[DFT (r2SCAN)] AlRbF4 in Ima2, orthorhombic: volume per atom = 14.6 Å3/atom [lab value: AlRbF4 (P4/mbm): volume 13.84 Å³/atom (diffraction)]
[DFT (r2SCAN)] Zn2B2O5 in P-1, triclinic: volume per atom = 9.6 Å3/atom
[DFT (PBEsol)] Pt2Ca2Si in C2/c, monoclinic: volume per atom = 20.2 Å3/atom
[DFT (r2SCAN)] Pt2CaP2 in I4/mmm, tetragonal: volume per atom = 16.9 Å3/atom
[r²SCAN+rVV10] Hg2InNbS2 in P-6m2: volume per atom = 22.1 Å3/atom
[r²SCAN+rVV10] Li7F in R-3m, rhombohedral: volume per atom = 17.0 Å3/atom
[DFT (r2SCAN)] Sn3Se2Br2 in P2_1/m, monoclinic: volume per atom = 31.1 Å3/atom
[hybrid DFT (HSE06)] BeKAs in P4/nmm, tetragonal: volume per atom = 21.5 Å3/atom
[DFT (r2SCAN)] VO2F in Pc, monoclinic: volume per atom = 12.3 Å3/atom
[r²SCAN+rVV10] VCu2LiS4 in P-42m, tetragonal: volume per atom = 20.7 Å3/atom
[DFT (r2SCAN)] LaLiF4 in I-4, tetragonal: volume per atom = 14.3 Å3/atom
[DFT (r2SCAN)] Nb3Pb2TlO10 in C2/m, monoclinic: volume per atom = 14.2 Å3/atom